First-principles data

Calculations on 2H-ScCuO₂ (biaxially strained by -2.4% in the (101̄0) plane) with PET-OMat-S+D3(BJ) (machine-learned potential) yield a volume of 12.4 Å³ per atom. Experiment gives unstrained ScCuO2 (P63/mmc) a volume of 12.79 Å³/atom (300 K, diffraction).
Calculations on monoclinic In₁₀P₈SbAs (Pm, No. 6) with GFN1-xTB (tight binding) yield a volume of 27.4 Å³ per atom.
Calculations on monoclinic LaLuY₂O₆ (Pm, No. 6) with r2SCAN yield a volume of 14.1 Å³ per atom.
With PET-OMAD-S (machine-learned potential), we obtain for orthorhombic Pd₅IrGeSi₂ (Amm2, No. 38) (biaxially strained by +3% in the (010) plane) a volume of 14.6 Å³ per atom.
Calculations on tetragonal AlTiNbO₆ (P4₂nm, No. 102) (+2% uniaxial deformation along [110]) with MACE-MPA-0 (machine-learned potential) yield a volume of 10.8 Å³ per atom.
Calculations on orthorhombic HfWC₂ (Pmm2, No. 25) with PET-MAD-S 1.6 (machine-learned potential) yield a volume of 11.6 Å³ per atom.
Calculations on hexagonal CaZn₅ (P6/mmm, No. 191) with PBE yield a volume of 17.9 Å³ per atom.
With LDA, we obtain for cubic HInO₂ (Pa3̄, No. 205) (relaxed from P213) a volume of 9.2 Å³ per atom. When HInO2 (Pmn21) is measured, the volume is 9.80 Å³/atom (diffraction).
Calculations on rhombohedral Ni3Se2 (R32) with r2SCAN yield a volume of 14.9 Å³ per atom. In the lab, it shows a volume of 15.22 Å³/atom (diffraction).
Calculations on 6H-ZnS (P63mc) with PET-OMat-S (machine-learned potential) yield a volume of 20.2 Å³ per atom. Measurements on ZnS (10-layer polytype, P63mc) find a volume of 19.76 Å³/atom (diffraction).
With MACE-MPA-0 (machine-learned potential), we obtain for cubic Ba₂MgIrO₆ (Fm3̄m, No. 225) (remark: not the ground state) a volume of 13.8 Å³ per atom.
Calculations on trigonal MgZnO₂ (P3m1, No. 156) (-1% uniaxial deformation along [0001]) with SevenNet-l3i5 (machine-learned potential) yield a volume of 12.3 Å³ per atom.
With PBEsol, we obtain for GeSi5 (Imm2) a volume of 20.4 Å³ per atom.
Calculations on hexagonal Pd₂Sn (P6₃/mmc, No. 194) (at 10 GPa) with PET-OMat-S (machine-learned potential) yield a volume of 16.2 Å³ per atom.
With PBE, we obtain for RhCuAl2 (P4/mmm) a volume of 13.5 Å³ per atom.
Calculations on ScIn2GaN4 (Cmmm) (-1.2% biaxial strain in the (001) plane) with CHGNet 0.3.0+D3(BJ) (machine-learned potential) yield a volume of 11.5 Å³ per atom.
Calculations on hexagonal WMoS₄ (P6̄m2, No. 187) with PBE+D3(BJ) yield a volume of 17.3 Å³ per atom.
With rev-vdW-DF2, we obtain for In2SbI (P-6m2) a volume of 39.0 Å³ per atom.
With PBE, we obtain for tetragonal Fe₇Co₄Ni₃ (P4/mmm, No. 123) (+2% uniaxial deformation along [001]) a volume of 11.5 Å³ per atom.
With PBE+D3(BJ), we obtain for Ga2Te3 (R-3m) a volume of 25.8 Å³ per atom.
With MACE-MPA-0 (machine-learned potential), we obtain for stannite Cu₂ZnGeSe₄ (I4̄2m, No. 121) (biaxially strained by +2% in the (001) plane) a volume of 22.9 Å³ per atom. As measured, unstrained Cu2ZnGeSe4 (I-42m) has a volume of 21.73 Å³/atom (diffraction).
Calculations on tetragonal YPd₃Ge (P4mm, No. 99) (biaxially strained by +1% in the (001) plane) with r2SCAN yield a volume of 18.4 Å³ per atom.
With PBE, we obtain for Pd3Ni3GeSi2 (P-6) (+0.5% biaxial strain in the (0001) plane) a volume of 13.2 Å³ per atom.
With LDA, we obtain for tetragonal CrCoAs (P4/nmm, No. 129) (biaxially strained by +1.5% in the (001) plane) a volume of 12.3 Å³ per atom.